## Pb2PaO4Cl (space group P4/mmm)
r2SCAN+rVV10 results
bulk modulus: 88 GPa

## orthorhombic CoMoTeO6 (space group P21212, orthorhombic)
r2SCAN+U+rVV10 results
largest atomic moment: 2.61 μB
magnetisation: 0.00 T
lead of parallel spins over the best other order: -12 meV per magnetic atom
expt.: ordered moment 3.59 μB (for Co, 2 K, powder neutron diffraction)

## rhombohedral NaSc(CO3)2 (space group R-3, rhombohedral)
HSE06 results
calculated band gap: 5.97 eV

## Cs2Hg5Br2Cl10 (space group C2/m)
HSE06 results
calculated least direct gap: 3.50 eV

## ZnP2O6 (space group C2)
r²SCAN results
formation energy: -2.17 eV/atom
expt.: ZnP2O6 (phase not stated): formation enthalpy -497.9 kcal/mol (single crystal, 298.15 K)

## LiLuW2O8 (space group C2)
r2SCANh results
volume: 11.8 Å³/atom

## orthorhombic VF3 (space group Cmcm, orthorhombic)
r2SCAN+U results
spin polarisation of a current along its best direction: 0.0 %
largest altermagnetic splitting: 0.00 eV
mean altermagnetic splitting: 0.000 eV
lead of the best altermagnetic order over the best other: -6.7 meV per magnetic atom

## tetragonal CsInBr4 (space group P4/n, tetragonal)
HSE06 results
calculated band gap: 4.00 eV

## orthorhombic MoBeP (space group Pnma, orthorhombic)
r²SCAN results
shear modulus: 88 GPa
Young's modulus: 229 GPa

## cubic NaCu3ZrS4 (space group P-43m, cubic)
r2SCAN+rVV10 results
volume: 20.8 Å³/atom

## tetragonal MnFe2O4 (space group I-42m, tetragonal)
r2SCAN+U results
formation energy: -1.66 eV/atom
expt.: MnFe2O4 (Fd-3m): formation enthalpy -1230 kJ/mol (298 K, thermochemical tables)

## rhombohedral KCuZr2S4 (space group R-3m, rhombohedral)
r²SCAN results
net magnetic moment: 0.00 μB/atom

## rhombohedral Li2MnOsO6 (space group R3, rhombohedral)
r²SCAN results
density: 6.38 g/cm³
cohesive energy: 4.88 eV/atom
states at Fermi level: 0.146 per eV per atom

## rhombohedral KMnF4 (space group R-3, rhombohedral)
r²SCAN results
net magnetic moment: 0.67 μB/atom

## trigonal LiV2Cl6 (space group P-31c, trigonal)
r²SCAN results
formation energy: -1.72 eV/atom

## cubic Rb3Sb (space group Fm-3m)
r²SCAN results
net magnetic moment: 0.00 μB/atom

## rhombohedral Al(N3)3 (space group R-3, rhombohedral)
r²SCAN results
formation energy: 0.23 eV/atom

## monoclinic TlFeCl4 (space group P21/m, monoclinic)
r2SCAN+U+rVV10 results
net magnetic moment: 0.00 μB/atom

## LaHg (space group Cmcm)
r²SCAN results
largest atomic moment: 0.15 μB
magnetisation: 0.07 T
size of the spin polarisation at Fermi level: 22 %
lead of parallel spins over the best other order: 9 meV per magnetic atom

## Na5VO4(SO4) (space group P21)
r²SCAN results
electronic permittivity by r2SCAN: 2.27

## orthorhombic PtGeSe (space group Pca21, orthorhombic)
r2SCANh results
formation energy: -0.66 eV/atom

## monoclinic NaCuBe2O4 (space group C2/m, monoclinic)
r2SCAN+rVV10 results
net magnetic moment: 0.00 μB/atom

## rhombohedral CuAlS2 (space group R3m, rhombohedral)
r²SCAN results
volume: 16.6 Å³/atom
expt.: CuAlS2 (I-42d): volume 18.57 Å³/atom (diffraction)

## Tm2S3 (space group R-3c)
r²SCAN results
volume: 24.1 Å³/atom
expt.: volume 24.11 Å³/atom (diffraction)